| crystal | space group | case | theory | remark | result | expt. |
|---|---|---|---|---|---|---|
| UK2O4 | I4/mmm | +3% biaxial strain in the (100) plane | PBEsol | - | energy relative to the unstrained cell 13.20 meV/atom; mean in-plane stress, positive in tension 3.663 GPa | - |
| CuNd2O4 | I4/mmm | - | PBEsol | - | net magnetic moment 0.80 μB/atom | - |
| Nb2V2S5Se3 | Pm | spins alternating (001) planes | HSE06+D3(BJ) | - | net magnetic moment 0.01 μB/atom | - |
| InTlLaSbSe4 | P2/m | - | TM | - | volume 29.5 Å³/atom | - |
| tetragonal PbCsBr3 | - | - | HSE06 | - | theoretical smallest direct gap 2.517 eV; hole mass (harmonic mean over directions) 0.230 m_e | PbCsBr3 (Pnma): hole mass = 0.24 m_e (single crystal, angle-resolved photoelectron spectroscopy) |
| AuIrZr2 | Pmc2_1 | on the lattice of Zr2NiAu | HSE06 | - | theoretical band gap 0.00 eV | - |
| Ir2NiCu2Al5 | Cm | -3% biaxial strain in the (010) plane | PET-OMAD-S (machine-learned potential) | - | volume 13.6 Å³/atom | - |
| Al | Pa-3 | - | SCAN+rVV10 | - | theoretical band gap 0.00 eV | Al (Fm-3m): band gap = 0 eV (a metal, no gap) |
| SiCl4 | I-43m | at 1.5 GPa | r2SCAN+rVV10 | - | onset of strong absorption (10 per μm) 6.787 eV; reflectance at 589 nm 7.156 %; refractive index at 589 nm 1.730; extinction coefficient at 589 nm 0.000; refractive index at 193 nm 2.175; extinction coefficient at 193 nm 0.008 | - |
| BiCoLa2Ca | Imma | +1% biaxial strain in the (001) plane, other dimensions held | PBEsol | - | density of states within about 0.2 eV of the Fermi level 0.703 states/eV per atom; energy relative to the unstrained cell 2.106 meV/atom; mean in-plane stress, positive in tension 1.169 GPa | - |
| PbPt10Ge | Pmmm | - | LDA | - | theoretical band gap 0.00 eV | - |
| Pt3Hg5 | Cmmm | - | PBEsol | - | volume 18.2 Å³/atom | - |
| Ga3Y | Pm-3m | -3% biaxial strain in the (001) plane | PET-MAD-S 1.6 (machine-learned potential) | - | energy relative to the unstrained cell 16.27 meV/atom; mean in-plane stress, positive in tension -4.726 GPa | - |
| Zr2Fe2In | P4/mbm | - | r2SCAN | - | net magnetic moment 0.67 μB/atom | - |
| Ti3Si5C8 | P3m1 | -2% biaxial strain in the (11-20) plane | HSE06 | - | theoretical smallest direct gap 1.549 eV; energy relative to the unstrained cell 12.64 meV/atom; mean in-plane stress, positive in tension -8.872 GPa | - |
| SnCu2P2 | P-3m1 | - | LDA | - | density of states within about 0.2 eV of the Fermi level 0.448 states/eV per atom | - |
| Mo3S4Te2 | P3m1 | - | SCAN+rVV10 | - | volume 20.8 Å³/atom | - |
| Hf5LaN4 | C2/m | - | PET-OMat-S (machine-learned potential) | - | bulk modulus 168 GPa | - |
| Sn4InNi2Au | P-3m1 | - | r2SCAN | - | volume 20.7 Å³/atom | - |
| CuAu-ordered Ga2PAs | P-4m2 | +1% biaxial strain in the (001) plane | WC | - | volume 22.0 Å³/atom | - |
| TcLiO4 | Cmcm | on the lattice of LiMnO4 | HSE06 | - | theoretical smallest direct gap 4.521 eV; median energy of the optical transitions 8.506 eV | - |
| A15 Cr3Ru | Pm-3n | - | LDA | doubtful: the average over energy may be far from the value at the Fermi level itself, and can even change the other way | density of states within about 0.2 eV of the Fermi level 1.458 states/eV per atom | - |
| TiAlLiSe4 | I-4 | - | PBEsol | - | lowest optical phonon at the zone centre (negative if imaginary) 54.66 cm⁻¹; onset of strong absorption (10 per μm) 1.935 eV; reflectance at 589 nm 33.14 %; refractive index at 589 nm 3.503; extinction coefficient at 589 nm 0.824; refractive index at 193 nm 1.907 | - |
| Ti2WHfSi4 | Pmm2 | at 9 GPa | vdW-DF3-opt2 | - | theoretical band gap 0.00 eV | - |